First-principles data

Within PET-OMat-S (machine-learned potential), CdNi2O4 (I41/a) is found to have a G_H of 38.96 GPa, a modulus of elasticity (Hill average) of 106.1 GPa, a single-crystal elastic constant C11 of 192.2 GPa, a single-crystal elastic constant C12 of 81.76 GPa, a single-crystal elastic constant C13 of 114.8 GPa and a single-crystal elastic constant C33 of 149.4 GPa.
Within SevenNet-l3i5 (machine-learned potential), ordered BeZnSe1.5Te0.5 (Pmm2) is found to have a G_H of 28.61 GPa, a modulus of elasticity (Hill average) of 73.98 GPa, a max. Γ phonon freq. (computed cell) of 495.9 cm-1, a VRH Poisson's ratio of 0.293, a longitudinal sound speed in the polycrystalline material of 4.485 km s⁻¹ and a transverse wave speed c_T in a polycrystalline solid of 2.428 km s⁻¹.
MgCdGe2As4 (I-4) was studied in SevenNet-0+D3(BJ) (machine-learned potential), where its G_H equals 13.25 GPa, its modulus of elasticity (Hill average) equals 36.90 GPa, its max. Γ phonon freq. (computed cell) equals 275.7 cm-1, its CdGeAs2–MgGeAs2 mixing energy (I-42d endmembers as reference) equals -4.120 meV per atom, its VRH Poisson's ratio equals 0.392 and its longitudinal sound speed in the polycrystalline material equals 3.925 km s⁻¹.
RbKBaSr5 (Amm2) was studied in PET-OMat-S (machine-learned potential), where its G_H equals 3.82 GPa, its modulus of elasticity (Hill average) equals 9.84 GPa, its max. Γ phonon freq. (computed cell) equals 96.15 cm-1, its RbKBa6–RbKSr6 mixing energy (P-6m2 endmembers as reference) equals 1.038 meV per atom, its VRH Poisson's ratio equals 0.287 and its longitudinal sound speed in the polycrystalline material equals 2.319 km s⁻¹.
ordered Cd0.5Zn0.5Al2O4 (C2/m) was studied in MACE-MPA-0 (machine-learned potential), where its G_H equals 84.64 GPa, its modulus of elasticity (Hill average) equals 220.5 GPa and its max. Γ phonon freq. (computed cell) equals 704.3 cm-1.
Within SevenNet-l3i5 (machine-learned potential), PtCdPb (P4/nmm) is found to have a G_H of 15.91 GPa, a modulus of elasticity (Hill average) of 44.46 GPa, a single-crystal elastic constant C11 of 91.99 GPa, a single-crystal elastic constant C12 of 67.61 GPa, a single-crystal elastic constant C13 of 59.02 GPa and a single-crystal elastic constant C33 of 92.66 GPa.
Al2NiTa (I-4m2) was studied in PET-OMat-S (machine-learned potential), where its G_H equals 49.90 GPa, its modulus of elasticity (Hill average) equals 134.3 GPa, its single-crystal elastic constant C11 equals 203.1 GPa, its single-crystal elastic constant C12 equals 152.6 GPa, its single-crystal elastic constant C13 equals 99.28 GPa and its single-crystal elastic constant C33 equals 203.1 GPa.
Experiment gives Si (Fd-3m) a shear modulus of 63.7 GPa (300 K) and a Young's modulus of 169 GPa (single crystal, bulk crystal). hexagonal diamond Si was studied in PBEsol, where its G_H equals 60.59 GPa, its modulus of elasticity (Hill average) equals 149.6 GPa, its single-crystal elastic constant C11 equals 185.2 GPa, its single-crystal elastic constant C12 equals 54.08 GPa, its single-crystal elastic constant C13 equals 38.61 GPa and its single-crystal elastic constant C33 equals 211.2 GPa.
As measured, Pt (Fm-3m) has a shear modulus of 64 GPa (approximate, sample dependent), a Young's modulus of 170 GPa (fcc, 293 K), a C11 of 346.7 GPa (fcc, 298 K), a C12 of 250.7 GPa (single crystal, 300 K) and a C44 of 76.5 GPa (fcc). Within MACE-MPA-0 (machine-learned potential), face-centered cubic Pt is found to have a G_H of 49.09 GPa, a modulus of elasticity (Hill average) of 138.2 GPa, a single-crystal elastic constant C11 of 292.8 GPa, a single-crystal elastic constant C12 of 228.8 GPa and a single-crystal elastic constant C44 of 65.46 GPa.
ordered Sb2Se1.5Te1.5 (C2/m) was studied in MACE-MPA-0 (machine-learned potential), where its G_H equals 11.26 GPa, its modulus of elasticity (Hill average) equals 28.42 GPa, its VRH Poisson's ratio equals 0.262, its longitudinal sound speed in the polycrystalline material equals 2.462 km s⁻¹, its transverse wave speed c_T in a polycrystalline solid equals 1.399 km s⁻¹ and its Debye characteristic temperature from elastic data equals 145.9 K.
Within MACE-MPA-0 (machine-learned potential), Cd2MgZn3O6 (Cm) is found to have a G_H of 30.29 GPa, a modulus of elasticity (Hill average) of 83.06 GPa, a max. Γ phonon freq. (computed cell) of 543.7 cm-1, a CdZn2O3–CdMg2O3 mixing energy (Cm endmembers as reference) of -1.383 meV per atom, a VRH Poisson's ratio of 0.371 and a longitudinal sound speed in the polycrystalline material of 5.205 km s⁻¹.
Within PET-OMat-S (machine-learned potential), W3Ta (Cmmm) is found to have a G_H of 108.6 GPa, a modulus of elasticity (Hill average) of 286.9 GPa, a VRH Poisson's ratio of 0.321, a longitudinal sound speed in the polycrystalline material of 4.741 km s⁻¹, a transverse wave speed c_T in a polycrystalline solid of 2.435 km s⁻¹ and a Debye characteristic temperature from elastic data of 318.3 K.
Within GFN1-xTB (tight binding), Al2Ga4P5As (Cm) is found to have a G_H of 36.56 GPa, a modulus of elasticity (Hill average) of 92.56 GPa, a VRH Poisson's ratio of 0.266 and an estimated Vickers hardness (empirical correlation) of 5.521 GPa.
Lu2TaNbO8 (P2) was studied in MACE-MPA-0 (machine-learned potential), where its G_H equals 54.03 GPa, its modulus of elasticity (Hill average) equals 139.6 GPa, its VRH Poisson's ratio equals 0.292, its longitudinal sound speed in the polycrystalline material equals 4.625 km s⁻¹, its transverse wave speed c_T in a polycrystalline solid equals 2.507 km s⁻¹ and its Debye characteristic temperature from elastic data equals 362.8 K.
TaWMo2 (P2/m) was studied in EAM (force field), where its G_H equals 115.2 GPa, its modulus of elasticity (Hill average) equals 301.1 GPa and its VRH Poisson's ratio equals 0.308.
In the lab, Ge (Fd-3m) shows a shear modulus of 54.8 GPa, a Young's modulus of 133 GPa (single crystal, 298 K, whisker, along its axis), a C11 of 128.5 GPa (cubic, 298 K), a C12 of 48.3 GPa (single crystal, 298 K, adiabatic), a C44 of 67.1 GPa (at room temperature, by ultrasonic waves, on a single crystal) and a Poisson's ratio of 0.279. Within rSCAN, diamond-cubic Ge is found to have a G_H of 54.85 GPa, a modulus of elasticity (Hill average) of 131.5 GPa, a single-crystal elastic constant C11 of 127.3 GPa, a single-crystal elastic constant C12 of 45.47 GPa, a single-crystal elastic constant C44 of 66.75 GPa and a VRH Poisson's ratio of 0.199.
Hf3C2N (Immm) was studied in PET-OMAD-S (machine-learned potential), where its G_H equals 172.3 GPa and its modulus of elasticity (Hill average) equals 417.9 GPa.
Within PBEsol, ordered Cd0.75Hg0.25Te (P-43m) is found to have a G_H of 13.86 GPa, a modulus of elasticity (Hill average) of 37.42 GPa, a CdTe–HgTe mixing energy (F-43m endmembers as reference) of 3.370 meV per atom, a VRH Poisson's ratio of 0.350, a longitudinal sound speed in the polycrystalline material of 3.076 km s⁻¹ and a transverse wave speed c_T in a polycrystalline solid of 1.478 km s⁻¹.
Ta2W2C3N (Fmm2) was studied in PET-MAD-S 1.6 (machine-learned potential), where its G_H equals 182.1 GPa, its modulus of elasticity (Hill average) equals 449.1 GPa, its max. Γ phonon freq. (computed cell) equals 613.5 cm-1, its TaWN2–TaWC2 mixing energy (Pmm2 endmembers as reference) equals -116.1 meV per atom, its VRH Poisson's ratio equals 0.233 and its longitudinal sound speed in the polycrystalline material equals 5.923 km s⁻¹.
ordered Mg0.5Zn0.5SnO3 (R3) was studied in MACE-MPA-0 (machine-learned potential), where its G_H equals 63.42 GPa, its modulus of elasticity (Hill average) equals 166.2 GPa, its max. Γ phonon freq. (computed cell) equals 640.3 cm-1, its ZnSnO3–MgSnO3 mixing energy (R32 endmembers as reference) equals -3.707 meV per atom, its VRH Poisson's ratio equals 0.310 and its longitudinal sound speed in the polycrystalline material equals 6.212 km s⁻¹.
AuSbTe2 (R3m) was studied in PET-MAD-S 1.6 (machine-learned potential), where its G_H equals 19.60 GPa, its modulus of elasticity (Hill average) equals 51.51 GPa, its single-crystal elastic constant C11 equals 78.35 GPa, its single-crystal elastic constant C12 equals 32.43 GPa, its single-crystal elastic constant C13 equals 33.89 GPa and its single-crystal elastic constant C33 equals 61.16 GPa.
Within PET-OMat-S (machine-learned potential), KCsTe3 (Cmc21) is found to have a G_H of 5.43 GPa, a modulus of elasticity (Hill average) of 14.11 GPa, a VRH Poisson's ratio of 0.299, a longitudinal sound speed in the polycrystalline material of 2.127 km s⁻¹, a transverse wave speed c_T in a polycrystalline solid of 1.140 km s⁻¹ and a Debye characteristic temperature from elastic data of 107.3 K.
ordered CdTe0.5Se0.5 (P-4m2) was studied in bond-order (force field), where its G_H equals 18.79 GPa, its modulus of elasticity (Hill average) equals 49.28 GPa, its CdTe–CdSe mixing energy (F-43m endmembers as reference) equals 8.488 meV per atom, its VRH Poisson's ratio equals 0.311, its longitudinal sound speed in the polycrystalline material equals 3.426 km s⁻¹ and its transverse wave speed c_T in a polycrystalline solid equals 1.792 km s⁻¹.
ordered Sn0.5Ge0.5 (P63mc) was studied in PET-OMAD-S (machine-learned potential), where its G_H equals 24.27 GPa, its modulus of elasticity (Hill average) equals 62.36 GPa, its single-crystal elastic constant C11 equals 81.63 GPa, its single-crystal elastic constant C12 equals 32.84 GPa, its single-crystal elastic constant C13 equals 28.74 GPa and its single-crystal elastic constant C33 equals 91.14 GPa.